Calculated properties

crystal & symmetry & system & functional & remark & result & observed \\
\hline
Na2PdSe2 & Cmc21 & - & r2SCAN+D3(BJ) & - & calculated widest DOS gap near the Fermi level EF 0.918 eV; calculated ε(lowest unoccupied) − ε(highest occupied) 0.918 eV & - \\
cesium zirconate & Cmcm & neutral interstitial H atom (H_i), 36 atoms/cell & HSE06 & - & calculated widest DOS gap near the Fermi level EF 5.139 eV; calculated ε(lowest unoccupied) − ε(highest occupied) 0.000 eV & - \\
Zn3Ta2O8 & C2/c & Cu substituting for Zn (site 2 of 2), 1 in 6 & r2SCAN & - & calculated widest DOS gap near the Fermi level EF 2.503 eV; calculated ε(lowest unoccupied) − ε(highest occupied) 0.916 eV & undoped Zn3Ta2O8 (C2/c): band gap = 4.5 eV (powder, UV-Vis diffuse reflectance) \\
indium monotelluride & - & two-dimensional crystal & HSE06 & - & calculated widest DOS gap near the Fermi level EF 2.041 eV; calculated ε(lowest unoccupied) − ε(highest occupied) 2.041 eV & - \\
InWO4F & C2/m & S at the O position (S_O) (site 1 of 3), 1/16 substitution & r2SCAN+D3(BJ) & - & calculated widest DOS gap near the Fermi level EF 3.536 eV; calculated ε(lowest unoccupied) − ε(highest occupied) 3.536 eV & - \\
double perovskite Sr2CoNbO6 & Fm-3m & As at the O position (As_O), 1/24 substitution & HSE06 & doubtful & calculated widest DOS gap near the Fermi level EF 0.742 eV & - \\
chalcopyrite copper indium sulfide & - & - & r2SCAN+SOC & - & calculated widest DOS gap near the Fermi level EF 0.334 eV; calculated ε(lowest unoccupied) − ε(highest occupied) 0.334 eV & band gap = 1.5 eV (chalcopyrite) \\
ZnTa2O6 & P42/mnm & - & M06 & - & calculated widest DOS gap near the Fermi level EF 5.266 eV; calculated ε(lowest unoccupied) − ε(highest occupied) 5.266 eV & ZnTa2O6 (Pbcn): band gap = 4.36 eV \\
Na5H4F & R-3m & - & PBEsol & - & calculated widest DOS gap near the Fermi level EF 3.437 eV; calculated ε(lowest unoccupied) − ε(highest occupied) 3.437 eV & - \\
CdZn3S2Te2 & Pm & - & revM06 & - & calculated widest DOS gap near the Fermi level EF 2.616 eV; calculated ε(lowest unoccupied) − ε(highest occupied) 2.616 eV & - \\
RbCdZrF7 & Cmcm & Bi at the Cd position (Bi_Cd), 1/4 substitution & DD-RSH-CAM & - & calculated widest DOS gap near the Fermi level EF 5.019 eV; calculated ε(lowest unoccupied) − ε(highest occupied) 4.577 eV; total magnetic moment per cell 1 Bohr magnetons; maximum spin magnetic moment on a single atom 0.246 Bohr magnetons & - \\
Ba2Ti13O22 & Cmce & - & HISS+SOC & - & calculated widest DOS gap near the Fermi level EF 0.810 eV; calculated ε(lowest unoccupied) − ε(highest occupied) 0.810 eV & - \\
Sn4Ge2STe5 & P3m1 & - & r2SCAN+rVV10 & - & calculated widest DOS gap near the Fermi level EF 0.306 eV; calculated ε(lowest unoccupied) − ε(highest occupied) 0.306 eV & - \\
vacancy-ordered double perovskite cesium tellurium bromide & - & - & PBEsol & - & calculated widest DOS gap near the Fermi level EF 1.911 eV; calculated ε(lowest unoccupied) − ε(highest occupied) 1.911 eV & optical gap = 1.9 eV (powder, absorption edge) \\
TiSi4C5 & Imm2 & neutral Ti-site vacancy (V_Ti), 50 atoms/cell & PBEsol & - & calculated widest DOS gap near the Fermi level EF 0.346 eV; calculated ε(lowest unoccupied) − ε(highest occupied) 0.346 eV & - \\
Zn2TiO4 & Fd-3m & neutral Ti-on-Zn antisite, 28-atom cell & HSE06 & - & calculated widest DOS gap near the Fermi level EF 2.852 eV; calculated ε(lowest unoccupied) − ε(highest occupied) 0.000 eV; total magnetic moment per cell 2 Bohr magnetons; maximum spin magnetic moment on a single atom 0.974 Bohr magnetons & undoped Zn2TiO4 (cubic inverse spinel, Fd-3m): optical gap = 3.44 eV (direct Tauc plot, phase assigned within multiphase powder, diffuse reflectance Tauc plot) \\